Computed values

Cs2HfF6 (P-3m1) by r2SCAN0 → computed electronic band gap 10.9 eV
ZrO2 (P42/nmc) by an optimally tuned hybrid (PBE-based) → tuned amount of Fock exchange in the short range 24.1 %, quadratic spread of the Wannier function used to tune the functional 1.21 Å²
Bi3LaTe6 (P21/m) by strained cells' stresses (r2SCAN+rVV10) → P-wave modulus M as provided to AMSET 51 GPa
Cu8Mn (I4/mmm), (301) face by DFT (r2SCAN) → surface formation energy 1.5 J/m2
ordered Mg2Ge0.5Si0.5 (R-3m) by DFT (r2SCAN) → G 50 GPa, modulus of elasticity 117 GPa
CdSiP2 (I-42d), temperature: 300, mass of: P, mass: 74.9 by Boltzmann equation in r2SCAN+rVV10, with P's mass set to 74.9 → κl,avg (300 K, BTE, r2SCAN, mass of one element modified) 11.88 W m-1 K-1, largest principal value of the r2SCAN BTE lattice thermal conductivity tensor at 300 K with the mass of one element artificially altered 12.29 W m-1 K-1, lattice thermal conductivity along the least conductive direction at 300 K (BTE, r2SCAN, one element's atomic mass modified) 11.06 W m-1 K-1, r2SCAN-BTE phonon thermal conductivity anisotropy factor (highest/lowest direction) at 300 K after changing the atomic mass of one element 1.11, isotopically pure average lattice thermal conductivity at 300 K (r2SCAN, BTE, one element's mass changed) 12.07 W m-1 K-1, average phonon linewidth-to-frequency ratio at 300 K from the r2SCAN Boltzmann transport equation with the mass of one element modified 0.77 %
Ge4SiS6 (Cc) by r2SCAN+rVV10 → total magnetic moment per atom 0.0 μ_B/atom
LaInO (P4/nmm) by r2SCAN, harmonic → min ω_opt(Γ) (r2SCAN, < 0 if imaginary) 38 1/cm, maximum Γ-point phonon frequency ω_max (r²SCAN, no non-analytic term correction) 388 1/cm, lowest phonon frequency at cell-doubling wave vectors from r2SCAN (negative values denote imaginary modes) 21 1/cm, r2SCAN most negative phonon frequency (0 if no imaginary modes) 0 1/cm, ω_max (r2SCAN) 487 1/cm, centre of gravity of the r²SCAN vibrational density of states 179 1/cm
Sc5CuS8 (F-43m) by DFT (r2SCAN) → BTE-calculated LTC along the a axis at 300 K using r2SCAN 4.22 W m-1 K-1, r2SCAN lattice thermal conductivity κL in the b direction at 300 K from the phonon Boltzmann equation 4.22 W m-1 K-1, r2SCAN BTE lattice thermal conductivity along c at 300 K 4.22 W m-1 K-1, phonon MFP at 50% of cumulative κL at 300 K from the Boltzmann transport equation with r2SCAN 65.4 nm, average LTC at 300 K excluding isotope scattering, from r2SCAN Boltzmann transport calculations 4.24 W m-1 K-1, 4-phonon to total scattering rate ratio for heat-carrying modes (phonon BTE, r2SCAN, 300 K) 8.0 %
A15 Nb3Ge, (310) face by DFT (r2SCAN) → surface formation energy 2.2 J/m2
ordered CdTe0.75Se0.25 (I-42m) by G0W0 with spin-orbit coupling → computed electronic band gap 1.5 eV
half-Heusler SnRhTa by DFT (r2SCAN) → enthalpy of formation -0.5 eV atom⁻¹
Li3As (P63/mmc) by derived from AMSET without the carriers' screening of phonons (r2SCAN's bands fitted to HSE06's, with spin-orbit coupling), and from the phonons' Boltzmann equation (r2SCAN+rVV10) → peak n-type ZT at 600 K with the lattice thermal conductivity scaled from 300 K 0.2385
Sc6AsSe5 (C2/m), (10-1) face by DFT (r2SCAN) → surface formation energy 0.6 J/m2
Li4NH (I41/a) by r2SCAN with independent particles and HSE06's gap → νd 9.75, spread in the absorption edge across light polarizations 0.09 eV, ion-clamped dielectric constant within the independent-particle approximation (IPA) 4.26, theoretical maximum solar cell efficiency for a film 500 nm thick 1.3 %, α(589 nm) 0.00 per μm
L12 ScAl3 (Pm-3m) by r2SCAN, with independent particles → k (film, λ = 193 nm) 2.73, film refractive index at 193 nm 0.79, layer thickness d (OD = 3, λ = 193 nm) 41 nm
MgBaSbF (P4/nmm) by DFT (r2SCAN) → G 25 GPa, modulus of elasticity 64 GPa
Ta3Te4 (P63/m) by r2SCAN+rVV10 → enthalpy of formation -0.3 eV atom⁻¹
NaVHAs2O8 (Pc) by r2SCAN+U → mass density 3.86 g/cm³, ΔE vs. competing phases 76 meV per atom
AlGeTe3 (P-31m) by Boltzmann equation in r2SCAN+rVV10 → fractional contribution of intermode tunnelling to κph at T = 300 K from the phonon Boltzmann equation in r2SCAN 3.84 %, mean relative phonon linewidth at 300 K (r2SCAN) 2.4 %
ZnTi2N MAX phase, spin-orbit: if heavy by DFT (r2SCAN) → electrical resistivity of a square nanowire 8 nm wide at 300 K (r2SCAN, with any SOC correction) 41.1 μΩ-cm
MgZn3Se4 (I-42m) by r2SCANh → static relative permittivity 8
Al4CdAs4S (P1) by HSE06, on the structure from r2SCAN → HSE06 electronic dielectric constant 7.75
NiAg2O2 (C2/m) by DFT (r2SCAN) → enthalpy of formation -0.6 eV atom⁻¹
ZrTe (P-6m2) by r2SCAN+rVV10 → volume 24 Å³/atom; vs experiment: volume 23.68 Å³/atom (diffraction)
Ga2InTe3 (C2/m) by DFT (LDA) → total magnetic moment per atom 0.0 μ_B/atom
Zr5Cd3 (P4/mmm) by DFT (r2SCAN) → bulk modulus B0 89 GPa
ilmenite-type ZnGeO3 (R-3) by Boltzmann equation in r2SCAN → fractional contribution of intermode tunnelling to κph at T = 300 K from the phonon Boltzmann equation in r2SCAN 3.88 %, κL anisotropy (max/min) at 300 K from the r²SCAN phonon BTE 1.52, worst-direction phonon thermal conductivity kph at 300 K (Boltzmann transport, r2SCAN) 7.02 W m-1 K-1, r2SCAN BTE mode-averaged phonon linewidth normalized by frequency at 300 K 1.80 %, average κL (r2SCAN, 300 K) 9.44 W m-1 K-1
In2Ca5As6 (Pbam) by r2SCAN+rVV10 → G 34 GPa, modulus of elasticity 85 GPa
ordered Cd0.5Zn0.5Se0.5S0.5 (R3m) by DFT (r2SCAN) → BTE-calculated LTC along the a axis at 300 K using r2SCAN 10.66 W m-1 K-1, r2SCAN lattice thermal conductivity κL in the b direction at 300 K from the phonon Boltzmann equation 10.66 W m-1 K-1, r2SCAN BTE lattice thermal conductivity along c at 300 K 9.57 W m-1 K-1, phonon MFP at 50% of cumulative κL at 300 K from the Boltzmann transport equation with r2SCAN 95.8 nm, average LTC at 300 K excluding isotope scattering, from r2SCAN Boltzmann transport calculations 10.71 W m-1 K-1, 4-phonon to total scattering rate ratio for heat-carrying modes (phonon BTE, r2SCAN, 300 K) 20.2 %
Ba5SnI5 (C2/m) by DFT (r2SCAN) → bulk modulus B0 17 GPa
Ir5V (P4/mmm) by DFT (r2SCAN) → volume 14 Å³/atom